DFT results

TaNbPSbS2 (Cm), 1 + 1 superlattice by DFT (PBE) (remark: doubtful: the average over energy may be far from the value at the Fermi level itself, and can even change the other way) => near-Fermi-level density of states (DOS, window half-width ≈ 0.4 eV) 0.401 states/eV per atom
Au2NaK (P4/mmm) by DFT (PBEsol) (remark: doubtful) => near-Fermi-level density of states (DOS, window half-width ≈ 0.4 eV) 0.162 states/eV per atom
CdLiB2 (P-3m1), superlattice with 2/2 periodicity by DFT (PBE) => near-Fermi-level density of states (DOS, window half-width ≈ 0.4 eV) 0.178 states/eV per atom
Ta2Zr2C2PN (P4/mmm), superlattice with 1/1 periodicity by LAK => near-Fermi-level density of states (DOS, window half-width ≈ 0.4 eV) 0.330 states/eV per atom
NiCoIr2Ru4 (Pmmn), superlattice with 2/2 periodicity by DFT-LDA => near-Fermi-level density of states (DOS, window half-width ≈ 0.4 eV) 1.308 states/eV per atom
Co6MoW (P-6m2) by RPBE => near-Fermi-level density of states (DOS, window half-width ≈ 0.4 eV) 0.898 states/eV per atom, spin polarization P close to the Fermi level -3.16 %, largest on-site spin moment 0.361 μ_B
Pt3Pb2TeS (R3m) by RPBE => near-Fermi-level density of states (DOS, window half-width ≈ 0.4 eV) 0.296 states/eV per atom
TaTiNb2C2 (P3m1), 2 + 2 superlattice by RPBE => near-Fermi-level density of states (DOS, window half-width ≈ 0.4 eV) 0.587 states/eV per atom
Al2AsP (Pmmm), 3 + 3 superlattice by DFT (PBE) => near-Fermi-level density of states (DOS, window half-width ≈ 0.4 eV) 0.331 states/eV per atom
Nb2MoWS2Se6 (Pm), 2 + 2 superlattice by r2SCAN meta-GGA => near-Fermi-level density of states (DOS, window half-width ≈ 0.4 eV) 0.406 states/eV per atom
nickel by DFT (PBE) => near-Fermi-level density of states (DOS, window half-width ≈ 0.4 eV) 1.562 states/eV per atom, spin polarization P close to the Fermi level -66.83 %, largest on-site spin moment 0.628 μ_B, orientationally averaged unscreened plasma frequency 6.973 eV, ρ0λ averaged over transport directions 4.159 10⁻¹⁶ Ω m²; vs experimental value: ordered moment = 0.62 μB (for Ni, neutron scattering), plasma energy = 4.88 eV (Drude fit by eye to infrared optical constants); Ni (Fm-3m): product of resistivity and mean free path = 18.3 10⁻¹⁶ Ω m² (film, 295 K, by Fuchs' model, Fuchs-Sondheimer fit of resistivity against thickness)
silver by DFT-LDA (remark: doubtful) => near-Fermi-level density of states (DOS, window half-width ≈ 0.4 eV) 0.262 states/eV per atom
W2Ta2Se7S (Cm), superlattice with 1/1 periodicity by DFT-LDA (remark: doubtful) => near-Fermi-level density of states (DOS, window half-width ≈ 0.4 eV) 0.359 states/eV per atom
MnCo (P-6m2) by DFT (PBE) => near-Fermi-level density of states (DOS, window half-width ≈ 0.4 eV) 1.350 states/eV per atom
Hf2CN (R-3m) by r2SCAN meta-GGA => near-Fermi-level density of states (DOS, window half-width ≈ 0.4 eV) 0.224 states/eV per atom
SnZrSe4 (Cmmm) by SCAN => near-Fermi-level density of states (DOS, window half-width ≈ 0.4 eV) 0.179 states/eV per atom
NiPdFe2 (P4/mmm) by LAK => near-Fermi-level density of states (DOS, window half-width ≈ 0.4 eV) 0.544 states/eV per atom, spin polarization P close to the Fermi level -56.63 %, largest on-site spin moment 3.088 μ_B
NiCoRu (P3m1) by r2SCAN meta-GGA => near-Fermi-level density of states (DOS, window half-width ≈ 0.4 eV) 1.184 states/eV per atom, spin polarization P close to the Fermi level -25.90 %, largest on-site spin moment 1.959 μ_B
NiMnCd2O4 (P3m1), superlattice with 1/1 periodicity by optB88-vdW (remark: not the ground state) => near-Fermi-level density of states (DOS, window half-width ≈ 0.4 eV) 0.412 states/eV per atom, spin polarization P close to the Fermi level -36.94 %, largest on-site spin moment 4.267 μ_B
body-centered cubic vanadium by DFT (PBE) => near-Fermi-level density of states (DOS, window half-width ≈ 0.4 eV) 1.641 states/eV per atom, orientationally averaged unscreened plasma frequency 8.068 eV, ρ0λ averaged over transport directions 3.498 10⁻¹⁶ Ω m²; vs experimental value: plasma energy = 4.9 eV (295 K, Drude fit)
In2Al2PNSb2 (P3m1), 1 + 1 superlattice by DFT-LDA => near-Fermi-level density of states (DOS, window half-width ≈ 0.4 eV) 0.166 states/eV per atom
AlCo2Ta (P4/mmm) by DFT (PBE) => near-Fermi-level density of states (DOS, window half-width ≈ 0.4 eV) 0.757 states/eV per atom
WNbSSe3 (Pmm2) by r2SCAN meta-GGA => near-Fermi-level density of states (DOS, window half-width ≈ 0.4 eV) 0.385 states/eV per atom
Bi2AuAgBa2 (P-6m2), superlattice with 1/1 periodicity by RPBE => near-Fermi-level density of states (DOS, window half-width ≈ 0.4 eV) 0.084 states/eV per atom, arithmetic mean of the Voigt and Reuss shear moduli 20.46 GPa, aggregate Young's modulus Y (VRH) 51.14 GPa, frequency of the highest optical mode at Γ in the computed cell 121.3 cm-1, polycrystalline Poisson's ratio ν (Hill average) 0.250, polycrystalline longitudinal elastic wave velocity vl 2.805 km/s